DFT results

r²SCAN predicts that Sc$_2$MgFeC (P4/mmm) has a formation energy of -0.27 eV per atom. r²SCAN gives CaMg$_5$Sn$_6$ (C2/m) a formation energy of -0.18 eV per atom. r2SCAN+rVV10 predicts that CaPaCl$_6$ (C2/m) has a formation energy of -2.45 eV per atom. r²SCAN gives DyNiZn (P-62m) a formation energy of -0.46 eV per atom. r²SCAN gives MgVRuRh (F-43m) a formation energy of -0.40 eV per atom. r2SCAN+rVV10 predicts that Ac$_2$OTe$_2$ (Ibam) has a formation energy of -2.60 eV per atom. r²SCAN gives LaAg$_5$Se$_4$ (Immm) a formation energy of -0.64 eV per atom. r2SCAN+rVV10 gives KNaRhCl$_6$ (P312) a formation energy of -1.36 eV per atom. r²SCAN gives RbSrSiO$_3$(OH) (P2$_1$) a formation energy of -2.57 eV per atom. r²SCAN predicts that Sc2SnS4 (Cmcm) has a formation energy of -1.67 eV per atom. r²SCAN gives SrPdPuSe$_3$ (Cmcm) a formation energy of -1.64 eV per atom. r²SCAN gives Zr$_4$RuRh$_3$ (P4/mmm) a formation energy of -0.77 eV per atom. r2SCAN+rVV10 predicts that C$_6$H$_7$N$_5$O$_4$S (P-1) has a formation energy of -0.34 eV per atom. r²SCAN predicts that Mg$_3$ZrPd$_{12}$ (P4/mmm) has a formation energy of -0.57 eV per atom. r2SCAN+rVV10 gives Cs2TbYS4 (P-3m1, No. 164) a formation energy of -2.18 eV per atom. r²SCAN gives LaZn (Cmcm) a formation energy of -0.29 eV per atom. In experiments on LaZn (Pm-3m), the formation enthalpy is -59.99 kJ/mol (powder, 298 K, solution calorimetry in liquid tin). r2SCAN+rVV10 gives PdGa$_2$Br$_4$Cl$_4$ (C2/m) a formation energy of -0.99 eV per atom. r²SCAN predicts that SrCaAl2 (Amm2) has a formation energy of -0.22 eV per atom. r2SCAN+U predicts that Mg$_{30}$FeVO$_{32}$ (P4/mmm) has a formation energy of -2.96 eV per atom. r²SCAN predicts that KBi(SO4)Cl2 (P212121) has a formation energy of -1.64 eV per atom. r²SCAN gives KNbSi$_2$O$_7$ (P4bm) a formation energy of -2.94 eV per atom. r²SCAN predicts that Rb2Al2P2O (C2/m) has a formation energy of -1.33 eV per atom. r²SCAN gives Ti$_4$CrCo$_{10}$Ge$_5$ (R-3m) a formation energy of -0.42 eV per atom. r²SCAN gives LaHfGa (P4/nmm) a formation energy of -0.40 eV per atom.